Formula; Space group; Case; Method; Result; experiment
CsK₂As₇P₄; P-1, triclinic; -; r2SCAN+rVV10; "crystal density 3.42 g/cm³; energy above the convex hull of competing phases 36 meV per atom; energy of cohesion 3.05 eV atom⁻¹"; -
Ho₃ScAs₄; Pm-3m, cubic; element: Sc; PBEsol, harmonic; Sc RMS thermal displacement per Cartesian direction at 298 K from PBEsol 0.088 angstrom; -
PbLa₂SeS₃; Pnma, orthorhombic; -; GGA-PBEsol; formation enthalpy -1.70 eV atom⁻¹; -
Cr₂Fe₃B₄; Immm, orthorhombic; -; a learned potential, at 300 K with vibrations, on a structure that the potential relaxed and DFT didn't; vibrationally corrected equilibrium volume at 300 K (machine learning interatomic potential) 8.89 Å3/atom; -
CaTeCl₆; R-3, rhombohedral; -; r2SCAN+rVV10; net magnetic moment μ 0.00 Bohr magnetons per atom; -
Ag₃B₆O₁₀I; R3m, rhombohedral; -; r²SCAN; "crystal density 4.63 g/cm³; energy above the convex hull of competing phases 32 meV per atom; energy of cohesion 5.75 eV atom⁻¹"; -
Ga4GeS4; Cc; -; HSE; computed energy band gap 2.87 eV; -
SrVO3F; Pnma; -; r²SCAN; highest zone-centre vibrational wavenumber excluding the longitudinal-optical (LO) shift 948 cm⁻¹; -
NaTeOF₅; P1, triclinic; -; r²SCAN; "crystal density 3.63 g/cm³; energy above the convex hull of competing phases 17 meV per atom; energy of cohesion 3.51 eV atom⁻¹"; -
BaCuGe; P-6m2, hexagonal; -; r²SCAN; cell volume per atom 26.0 Å3/atom; -
Hg₂AuSbF₆; P-31m, trigonal; -; r2SCAN+rVV10; cell volume per atom 15.3 Å3/atom; -
WOSF; C2, monoclinic; -; HSE; computed energy band gap 1.48 eV; -
delta-ZrH₂; Fm-3m, cubic; -; r²SCAN; formation enthalpy -0.62 eV atom⁻¹; ZrH2 (I4/mmm): formation enthalpy = -169 kJ/mol, or -0.5839 eV/atom (single crystal, 298 K)
Cu₃Sn₄Te₂I₇; P3m1, trigonal; -; derived from a calculation of effective masses (r2SCAN on HSE06+D3's structure, without spin-orbit coupling); r2SCAN hole effective mass averaged in the layer plane 0.54 m₀; -
NaBa₂N; P-3m1, trigonal; -; r²SCAN; net magnetic moment μ 0.00 Bohr magnetons per atom; -
TaSbO₄; C2/c, monoclinic; -; r2SCAN+rVV10; computed energy band gap 2.94 eV; TaSbO4 (Pna21): band gap = 3.7 eV (powder, diffuse reflectance)
BaPt₄Sb₁₂; Im-3, cubic; -; a learned potential, Reuss's bound at 300 K, on a structure that the potential relaxed and DFT didn't; MLIP-predicted bulk modulus (Reuss average) at 300 K 85.2 GPa; -
NaNbTeS; P2₁/m, monoclinic; -; r²SCAN; formation enthalpy -1.00 eV atom⁻¹; -
KSbO2; C2/c; -; r²SCAN; "crystal density 4.24 g/cm³; energy above the convex hull of competing phases -47 meV per atom"; -
BaSi₂; P6₃/mmc, hexagonal; -; PBEsol, Reuss's bound at 300 K; Reuss lower bound on the bulk modulus at T = 300 K from GGA-PBEsol 55.2 GPa; BaSi2 (Pnma): bulk modulus = 27.94 GPa (powder, high-pressure X-ray diffraction)
Ba₂HgO₃; R-3m, rhombohedral; -; r2SCAN+rVV10; cell volume per atom 22.3 Å3/atom; -
vacancy-ordered double perovskite Tl₂ZrCl₆; -; -; r²SCAN; cell volume per atom 28.4 Å3/atom; -
Ta₂Si₂CN₄; P-6m2, hexagonal; -; r2SCAN+rVV10; net magnetic moment μ 0.00 Bohr magnetons per atom; -
RbAsH₂; Amm2, orthorhombic; -; r²SCAN; formation enthalpy -0.29 eV atom⁻¹; -